* CdBeZn2S4 (P3m1): r²SCAN+D3(BJ) energy of formation -0.97 eV per atom
* GaAgPd2 (I4/mmm, tetragonal): PET-OMat-S (machine-learned potential) energy of formation -0.39 eV per atom
* In2PSb (R3m): DFT-HSE06 volume 30.2 Å³ per atom
* BaGeF4 (P4/mmm, tetragonal): DFT-PBEsol (remark: without LO-TO splitting) top optical phonon 355 cm⁻¹
* GaCd2CuS4 (I-4, tetragonal): SCAN (remark: doubtful: it includes the strain energy of another functional's geometry) energy of formation -0.72 eV per atom
* AlIn4P3As2 (R3m, rhombohedral): DFT-r2SCAN mean electron mass 0.07 electron masses
* SnAuBa (P63/mmc, hexagonal): DFT-PBEsol energy of formation -0.69 eV per atom
* 1T-PtS2 (P-3m1), -3% biaxial strain in the (10-10) plane: optB88-vdW theoretical band gap 0.23 eV [experimental value: unstrained PtS2 (P-3m1): band gap = 0.7 eV (powder, quoted from Hulliger)]
* IrRu2 (P63/mmc, hexagonal): PBEsol+DMFT largest lasting moment of a d shell in the paramagnet 0.089 μB, largest instantaneous moment of a d shell 1.584 μB, mass enhancement of the quasiparticles 1.127
* RuVSb (F-43m, cubic), in the VFeSb lattice: DFT-PBEsol mean distance to the nearest neighbour 2.478 Å, mean distance from the Ru site to its 8 nearest neighbours 2.478 Å
* SnPtScLi (F-43m, cubic): vdW-DF hole mass (harmonic mean over directions) 0.349 m_e
* Ca3GeO (Imma), +2.25% biaxial strain in the (001) plane: DFT-PBEsol (remark: without LO-TO splitting) top optical phonon 368 cm⁻¹
* Sn4NiCo2 (R-3m, rhombohedral): DFT-HSE06 density of states within about 0.2 eV of the Fermi level 0.422 states/eV per atom
* Ni3Co (I4/mmm, tetragonal): DFT-HSE06 (remark: doubtful: the cell isn't fully relaxed) lowest optical phonon at the zone centre (negative if imaginary) -121.9 cm⁻¹
* Au5Cr (Cmmm, orthorhombic), (001) biaxial strain, ε_∥ = -2.25%, ε_⊥ = 0: HSEsol theoretical band gap 0.00 eV
* CdZn3O4 (R-3m): PET-OMat-S (machine-learned potential) lowest optical phonon at the zone centre (negative if imaginary) 72.70 cm⁻¹
* PtRh2Ru (P4/mmm, tetragonal): HSE12s density of states within about 0.2 eV of the Fermi level 0.731 states/eV per atom, mean Fermi velocity 6.691 10⁵ m/s
* CsLaS2 (R3m): DFT (LDA) volume 30.6 Å³ per atom
* PdRuTi4 (P4/mmm, tetragonal): DFT-r2SCAN volume 15.5 Å³ per atom
* Al4GaN2As3 (I-4m2, tetragonal): DFT-HSE06 lowest optical phonon at the zone centre (negative if imaginary) 69.72 cm⁻¹
* NiCuAg8 (Cmmm, orthorhombic), +3% (001) biaxial strain: DFT-PBEsol lowest optical phonon at the zone centre (negative if imaginary) 56.16 cm⁻¹
* BiAlBa2O6 (Fm-3m, cubic): DFT-HSE06 theoretical band gap 1.46 eV
* SrAgIBr5 (P1): SOGGA density of states within about 0.4 eV of the Fermi level 0.318 states/eV per atom, energy of mixing from SrAgBr6 and SrAgI6 in the P-1 structure 20.64 meV/atom
* CdZnSrF6 (P312, trigonal), -1% (0001) biaxial strain: CHGNet 0.3.0 (machine-learned potential) volume 16.0 Å³ per atom